{"compound": "rhombohedral CdHfO3", "space_group": "R3c, no. 161", "method": "r²SCAN", "computed minimum direct band gap [eV]": 3.063}
{"compound": "(110)-oriented tetragonal ordered Hf0.5Zr0.5O2 surface", "space_group": "I41/a, no. 88", "system": "film thickness 7.2 Å", "method": "LDA", "computed minimum direct band gap [eV]": 3.546}
{"compound": "InTe", "space_group": "I4/mcm", "system": "(101) surface, 10.8 Å film", "lab value": "bulk InTe (tetragonal TlSe-type, I4/mcm): band gap = 0.4 eV (77 K, scanning tunnelling spectroscopy)", "method": "HSEsol", "remark": "doubtful: the gap is so narrow that the bands may be crossed or inverted", "computed minimum direct band gap [eV]": 0.735}
{"compound": "rhombohedral ordered AlSe0.5S0.5", "space_group": "R3m, no. 160", "system": "nanosheet, 2-layer", "method": "HSE03", "computed minimum direct band gap [eV]": 3.121}
{"compound": "(001)-oriented PbCl2-type BaF2 surface", "system": "film thickness 16.0 Å", "lab value": "bulk BaF2 (fluorite, Fm-3m): smallest direct gap = 11.0 eV (single crystal, Γ15-Γ1 interband transition, above exciton peak, reflection spectra)", "method": "PBEsol", "computed minimum direct band gap [eV]": 5.981}
{"compound": "(11-20)-oriented rhombohedral ordered Cd0.5Hg0.5Se0.5Te0.5 surface", "space_group": "R3m, no. 160", "system": "film thickness 4.5 Å", "method": "HSE06", "computed minimum direct band gap [eV]": 2.245}
{"compound": "rhombohedral ordered InP0.5As0.5", "space_group": "R3m, no. 160", "method": "HSE06", "computed minimum direct band gap [eV]": 0.586}
{"compound": "(010)-oriented monoclinic ordered GeSe0.5Te0.5 surface", "space_group": "Cm, no. 8", "system": "film thickness 4.0 Å", "method": "HSE06", "computed minimum direct band gap [eV]": 1.715}
{"compound": "InGaSe2", "space_group": "R3m", "system": "sheet, 1 layer", "method": "PBEsol+D3(BJ)", "computed minimum direct band gap [eV]": 1.564}
{"compound": "monoclinic ordered Mg0.5Cd0.5Cl2", "space_group": "C2/m, no. 12", "method": "HSE06", "computed minimum direct band gap [eV]": 5.505}
{"compound": "(100)-oriented orthorhombic ordered Cd0.8Zn0.2S0.4Se0.6 surface", "space_group": "Imm2, no. 44", "system": "film thickness 4.2 Å", "method": "PBEsol", "computed minimum direct band gap [eV]": 2.071}
{"compound": "zinc-blende ZnSe", "space_group": "F-43m", "system": "(110) surface, 15.9 Å film", "lab value": "bulk ZnSe (F-43m): band gap = 2.7 eV (bulk)", "method": "PBE", "computed minimum direct band gap [eV]": 1.686}
{"compound": "(11-20)-oriented trigonal ordered Mg0.5Cd0.5Te surface", "space_group": "P3m1, no. 156", "system": "film thickness 6.8 Å", "method": "HSE06@PBE", "computed minimum direct band gap [eV]": 2.990}
{"compound": "monoclinic BiSbSeTe2", "space_group": "C2/m, no. 12", "system": "nanosheet, 2-layer", "method": "r2SCAN+rVV10", "computed minimum direct band gap [eV]": 0.595}
{"compound": "hexagonal BN", "space_group": "P-6m2, no. 187", "system": "nanosheet, 2-layer", "lab value": "BN (hexagonal layered, P63/mmc): smallest direct gap = 6.36 eV (film, 300 K, photocurrent excitation spectroscopy)", "method": "rev-vdW-DF2", "computed minimum direct band gap [eV]": 4.514}
{"compound": "PbSe", "system": "film with its surfaces parallel to the (110) planes, with a thickness of about 9 Å", "method": "PBE", "computed minimum direct band gap [eV]": 1.122}
{"compound": "(100)-oriented tetragonal ZrSiO4 surface", "space_group": "I-4m2, no. 119", "system": "film thickness 5.6 Å", "method": "HSE06@PBE", "computed minimum direct band gap [eV]": 5.256}
{"compound": "(001)-oriented orthorhombic Pb3S2Se surface", "space_group": "Immm, no. 71", "system": "film thickness 12.7 Å", "method": "LDA", "computed minimum direct band gap [eV]": 0.865}
{"compound": "(11-20)-oriented trigonal ordered Mg0.5Cd0.5S surface", "space_group": "P3m1, no. 156", "system": "film thickness 8.2 Å", "method": "HSE06", "computed minimum direct band gap [eV]": 3.483}
{"compound": "HfO2", "system": "film with its surfaces parallel to the (100) planes, ~10 Å thick, outermost O replaced by Se", "method": "PBE", "computed minimum direct band gap [eV]": 0.388}
{"compound": "(001)-oriented monoclinic Ga2Ge2O7 surface", "space_group": "C2/c, no. 15", "system": "film thickness 13.9 Å", "method": "HSE06@PBE", "computed minimum direct band gap [eV]": 4.471}
{"compound": "AlSe", "space_group": "C2/m", "system": "sheet, 4 layers", "method": "LDA", "computed minimum direct band gap [eV]": 1.989}
{"compound": "(10-10)-oriented AlN surface", "system": "film thickness 8.1 Å", "lab value": "bulk AlN (P63mc): band gap = 6.3 eV (direct)", "method": "BLYP", "computed minimum direct band gap [eV]": 2.790}
{"compound": "monoclinic Ga2S3", "space_group": "Cc", "system": "(010) surface, 9.5 Å film", "lab value": "bulk Ga2S3 (monoclinic, Cc): band gap = 3.05 eV (single crystal, 300 K, thermoreflectance)", "method": "PBE0@PBE", "computed minimum direct band gap [eV]": 3.798}
{"compound": "rutile GeO2", "space_group": "P42/mnm", "system": "(101) surface, 9.7 Å film", "lab value": "bulk GeO2 (rutile, P42/mnm): band gap = 4.68 eV (10 K, optical absorption)", "method": "r²SCAN", "computed minimum direct band gap [eV]": 2.237}
{"compound": "(11-20)-oriented rhombohedral InGaO3 surface", "space_group": "R3c, no. 161", "system": "film thickness 5.3 Å", "lab value": "bulk InGaO3 (β-Ga2O3 type, C2/m): band gap = 3.3 eV (approximate)", "method": "PBEsol", "computed minimum direct band gap [eV]": 1.500}
{"compound": "wurtzite GaP", "space_group": "P63mc", "lab value": "GaP (wurtzite, P63mc): band gap = 2.13 eV (nanostructure, 4 K)", "method": "HSE06@PBE", "computed minimum direct band gap [eV]": 2.160}
{"compound": "(010)-oriented monoclinic HgZn5Te6 surface", "space_group": "Cm, no. 8", "system": "film thickness 6.5 Å", "method": "HSE06@PBE", "computed minimum direct band gap [eV]": 2.347}
{"compound": "2H-MoTe2", "space_group": "P63/mmc", "system": "sheet, 1 layer", "lab value": "bulk MoTe2 (P63/mmc): smallest direct gap = 1.06 eV (spectroscopic ellipsometry)", "method": "HSE06@PBE", "computed minimum direct band gap [eV]": 1.640}
{"compound": "(010)-oriented monoclinic RbAgHfTe3 surface", "space_group": "P21/m, no. 11", "system": "film thickness 8.3 Å", "method": "PBE", "computed minimum direct band gap [eV]": 1.265}
{"compound": "AgInTe2", "space_group": "I-42d", "system": "(110) surface, 9.0 Å film", "lab value": "bulk AgInTe2 (I-42d): smallest direct gap = 1.12 eV (300 K, absorption)", "method": "PBE", "computed minimum direct band gap [eV]": 1.127}
{"compound": "(010)-oriented monoclinic SbPO4 surface", "space_group": "P21/m, no. 11", "system": "film thickness 7.3 Å", "method": "PBE+D3", "computed minimum direct band gap [eV]": 4.196}